crystal  space group  case  measured  theory  result
CsO3Br  R3m  -  a = 6.506, c = 8.23 Å (298 K, X-ray powder diffraction)  r2SCAN  theoretical density 4.316 g/cm³; mean distance to the closest neighbouring atom 1.982 Å; length of lattice vector a 6.507 Å; unit cell dimension c 8.208 Å; average nearest-neighbor distance at the 9-coordinate Cs site 3.273 Å
B2 ZrRu  Pm-3m  -3% biaxial strain in the (001) plane  unstrained ZrRu (Pm-3m): volume = 17.21 Å³/atom (diffraction)  r2SCAN  atomic volume 16.6 Å³/atom
NiRhAl  P3m1  -  -  r2SCAN  formation enthalpy -0.37 eV/atom
calcium magnesium nitride (CaMg2N2)  P-3m1  -  -  PBE  electron band mass 0.22 m0